Computed values

According to HSE06@PBE, a neutral O vacancy (site 3 of 4) in GeSi3O8 (space group Pmmm) (36-atom cell) has a calculated largest eigenvalue gap in the neighborhood of the Fermi level of 4.657 eV and a calculated HOMO-LUMO gap of 4.657 eV.

At the revPBE+D3(BJ) level, a neutral Ga vacancy (site 2 of 2) in Lu3GaO6 (space group R-3) (40-atom cell) shows a calculated largest eigenvalue gap in the neighborhood of the Fermi level of 3.977 eV and a calculated HOMO-LUMO gap of 0.000 eV.

According to PBEsol+D3(BJ), neutral antisite Mg on the Zn sublattice in ordered Mg<sub>0.2</sub>Zn<sub>0.8</sub>O (space group I-4) (40-atom cell) has a calculated largest eigenvalue gap in the neighborhood of the Fermi level of 1.395 eV and a calculated HOMO-LUMO gap of 1.395 eV. In experiments on Mg0.2Zn0.8O (wurtzite, P63mc), the band gap is 3.58 eV (film, 300 K, UV-Vis transmittance and reflectance).

According to HSE06@PBE, a neutral O interstitial in Sr3Al3Si2TaO14 (space group P321) (46-atom cell) has a calculated largest eigenvalue gap in the neighborhood of the Fermi level of 6.570 eV and a calculated HOMO-LUMO gap of 6.570 eV.

At the HSE06@PBE level, neutral antisite Mg on the Cd sublattice in ordered Mg<sub>0.5</sub>Cd<sub>0.5</sub>S (space group P3m1) (36-atom cell) shows a calculated largest eigenvalue gap in the neighborhood of the Fermi level of 3.041 eV and a calculated HOMO-LUMO gap of 3.041 eV.

At the HSE03 level, a neutral Sn vacancy defect (site 2 of 2) in SnC (space group P6<sub>3</sub>mc) (32-atom cell) (remark: doubtful: the moment doesn't fit the electron count, so bands are partly filled on this k-mesh) shows a calculated largest eigenvalue gap in the neighborhood of the Fermi level of 0.309 eV, a calculated HOMO-LUMO gap of 0.000 eV, a net spin magnetic moment per cell of 1.498 μB and a highest spin moment of any atom of 0.386 μB.

According to HSE06+D3(BJ), a neutral O vacancy defect (next to 1 Al and 3 Sc) in ScZnAlO<sub>4</sub> (space group R3m) (under -3% of biaxial strain in the (0001) plane (on the ordered crystal's own axes), 28-atom cell) has a calculated largest eigenvalue gap in the neighborhood of the Fermi level of 2.880 eV and a calculated HOMO-LUMO gap of 1.723 eV.

According to HSE06@PBE, a neutral O vacancy defect (next to 2 Hf and 1 Sn) in SnHf<sub>2</sub>SiO<sub>8</sub> (space group Immm) (36-atom cell) has a calculated largest eigenvalue gap in the neighborhood of the Fermi level of 3.119 eV and a calculated HOMO-LUMO gap of 3.119 eV.

According to r2SCAN+rVV10, LiH (space group R-3m) (under -2.4% of biaxial strain in the (111) plane) has a calculated largest eigenvalue gap in the neighborhood of the Fermi level of 3.582 eV and a calculated HOMO-LUMO gap of 3.582 eV.

At the HSE level, GaAs (space group P3m1) shows a calculated largest eigenvalue gap in the neighborhood of the Fermi level of 1.091 eV and a calculated HOMO-LUMO gap of 1.091 eV. Experimentally, GaAs (cubic, F-43m) has a band gap of 1.42 eV (direct).

According to GGA-PBE, a neutral Cl vacancy (5-fold site) in Na6MnCl8 (space group Fm-3m) (30-atom cell) has a calculated largest eigenvalue gap in the neighborhood of the Fermi level of 1.494 eV and a calculated HOMO-LUMO gap of 0.134 eV.

According to HSE06@PBE, neutral antisite Zn on the Cd sublattice in ordered Cd<sub>0.5</sub>Zn<sub>0.5</sub>S (space group P-4m2) (32-atom cell) has a calculated largest eigenvalue gap in the neighborhood of the Fermi level of 2.449 eV and a calculated HOMO-LUMO gap of 2.449 eV.